Calculated properties

* TiV2N3 (01-18) [R-3m]: r2SCAN work function 3.41 eV
* Ni2CrWO8 (201) [Pmma]: r2SCAN (remark: may be polar) surface energy 0.74 J/m²
* AgGeSbSe3 [Cc]: HSEsol calculated band gap 1.04 eV
* LaMn2ThTe8 [P4mm], wavelength: 633, thickness: 10: r2SCAN+rVV10 yellowness b* -11, chroma C* 11, share of sunlight that a flat surface absorbs 55 %, transmittance of daylight through a film 10 nm thick 63 %, width of the hyperbolic range of photon energy 1.31 eV, contrast of the reflectance between polarisations at 633 nm 6 points
* Cs4Te3SeS2 [P1]: an optimally tuned hybrid (PBE-based, with a spin-orbit correction) calculated excess of the least direct gap over the band gap, by the optimally tuned hybrid 0.06 eV
* braggite PdPt3S4, temperature: 300: r2SCAN lattice thermal conductivity along c at 300 K by the Boltzmann equation in r2SCAN 24.15 W/(m K), rise in the lattice thermal conductivity in r2SCAN at 300 K with one isotope of each element 8.8 %
* In7AlP8 [F-43m]: HSE06 calculated band gap with spin-orbit coupling 1.67 eV
* TlBiS4 [P4/nbm]: vdW-DF3-opt2 volume 24.2 Å³ per atom
* LiInS2 [R-3m]: HSE06 calculated least direct gap 2.84 eV; vs observed: LiInS2 (orthorhombic wurtzite-type (beta-NaFeO2 type), Pna21): band gap 3.72 eV (single crystal, 80 K, optical absorption edge)
* ZrNb5 [P-3m1], (0001) surface: r2SCAN+rVV10 surface energy 2.43 J/m²
* SnF3 [R-3c]: r2SCAN+rVV10, from the Fermi surface mean plasma frequency 3.52 eV
* ZnBeTe2 (210) [Pna21]: r2SCAN+rVV10 surface energy 0.46 J/m²
* ZnGeN2 [P-4m2], temperature: 300, grain: 20: r2SCAN lattice thermal conductivity in its best direction at 300 K by the Boltzmann equation in r2SCAN 78.19 W/(m K), mean lattice thermal conductivity with one isotope of each element at 300 K by the Boltzmann equation in r2SCAN 86.47 W/(m K), share of the heat-carrying phonons' scattering that is by four-phonon collisions at 300 K by the Boltzmann equation in r2SCAN 3.5 %, free path beyond which half of the heat is carried at 300 K by the Boltzmann equation in r2SCAN 236.3 nm, lattice thermal conductivity along a at 300 K by the Boltzmann equation in r2SCAN 78.19 W/(m K), lattice thermal conductivity along b at 300 K by the Boltzmann equation in r2SCAN 78.19 W/(m K)
* HoCo3B2 [P6/mmm]: PBEsol (remark: 4f moments left out) magnetic moment 0.00 μB per atom; vs observed: saturation moment per atom 1.627 μB (magnetization at 4.2 K up to 7 T)
* Cu2V2O7 [Fdd2]: r2SCAN+U magnetic moment 0.00 μB per atom
* Ca3Lu2Ta2Mo3O20 [P2/c]: MPB, on r2SCAN with the gap of HSE06 shortest wavelength at which a waveguide's dispersion is anomalous 586 nm
* Zr3TiTa16N24 (11-4) [C2/m]: r2SCAN surface energy 1.94 J/m²
* Ga2Te5 [I4/m], temperature: 600, bands: hse06, carriers: holes, doping: 19: strained cells' levels (r2SCAN, without spin-orbit coupling) holes' deformation potential 1.8 eV
* Li2Cu9NiGa4S16 [Pm]: r2SCAN (remark: the magnetic order is undecided) largest atomic moment 0.95 μB, magnetisation 0.03 T, size of the spin polarisation at Fermi level 10 %, lead of parallel spins over the best other order 0.0 meV per magnetic atom
* MgB2C [Cmmm]: r2SCAN formation energy -0.04 eV per atom
* CsLaTe2 (10-17) [R-3m]: r2SCAN+rVV10 surface energy 0.40 J/m²
* Ca3YCoHf5Ti5SnO28 [P1]: HSE06 calculated least direct gap 4.13 eV, calculated band gap with spin-orbit coupling 4.05 eV
* ZnAlAsTe [Pmn21]: r2SCAN calculated band gap 1.89 eV
* NiPt3S4 [P42/m], temperature: 300: r2SCAN lattice thermal conductivity in its best direction at 300 K by the Boltzmann equation in r2SCAN 28.28 W/(m K), mean lattice thermal conductivity with one isotope of each element at 300 K by the Boltzmann equation in r2SCAN 27.75 W/(m K), share of the heat-carrying phonons' scattering that is by four-phonon collisions in r2SCAN at 300 K 10 %, free path beyond which half of the heat is carried at 300 K by the Boltzmann equation in r2SCAN 198.9 nm, lattice thermal conductivity along a at 300 K by the Boltzmann equation in r2SCAN 28.28 W/(m K), lattice thermal conductivity along b at 300 K by the Boltzmann equation in r2SCAN 28.28 W/(m K)